DFT results

According to SevenNet-l3i5 (machine-learned potential), Sc1 Ti1 (P-6m2, #187) (superlattice with 3/3 periodicity) has a volume of 20.5 Å³/atom.
According to PET-OMat-S+D3(BJ) (machine-learned potential), Cd2 Mg1 S1 Se1 Te1 (Cm, #8) has a volume of 28.5 Å³/atom.
When Lu2 O7 Si2 (C2/m) is measured, the volume is 12.51 Å³/atom (293 K, diffraction). At the PBEsol+D3(BJ) level, Lu2 O7 Si2 (C2/m, #12) shows a volume of 12.4 Å³/atom.
According to optPBE-vdW, As3 Ga4 P1 (Pm, #6) has a volume of 23.2 Å³/atom.
At the BLYP level, Mg1 Pt2 Sr1 Ti1 (I-4m2, #119) shows a volume of 22.5 Å³/atom.
According to DFT (r2SCAN), InAl2NAs2 (I-4m2) (+3% biaxial strain in the (001) plane) has a volume of 19.5 Å³/atom.
At the DFT (r2SCAN) level, KYIn2I3Cl3 (P1) shows a volume of 38.8 Å³/atom.
At the DFT-PBEsol level, Au1 Cd2 Zr1 (P4/mmm, #123) shows a volume of 19.6 Å³/atom.
At the SOGGA level, B2 Rh3 Sc1 (P6/mmm, #191) shows a volume of 12.3 Å³/atom.
According to DFT-PBEsol, Ta4AuC2P (P-6m2) has a volume of 13.9 Å³/atom.
According to PET-MAD-S 1.6 (machine-learned potential), CaAl4 (I4/mmm) has a volume of 21.0 Å³/atom.
According to DFT (LDA), Hg2 Mg1 S5 Se1 Zn3 (Cm, #8) has a volume of 21.6 Å³/atom.
According to SevenNet-l3i5 (machine-learned potential), Cs2KZrOF5 (I4mm) has a volume of 21.3 Å³/atom.
At the DFT-PBEsol level, NaScTi2O6 (R3) shows a volume of 10.8 Å³/atom.
At the PET-OMat-S (machine-learned potential) level, C1 In1 Lu1 Ti2 (P4/mmm, #123) shows a volume of 17.4 Å³/atom.
At the DFT (r2SCAN) level, B4 Mo1 (P63/mmc, #194) shows a volume of 8.2 Å³/atom.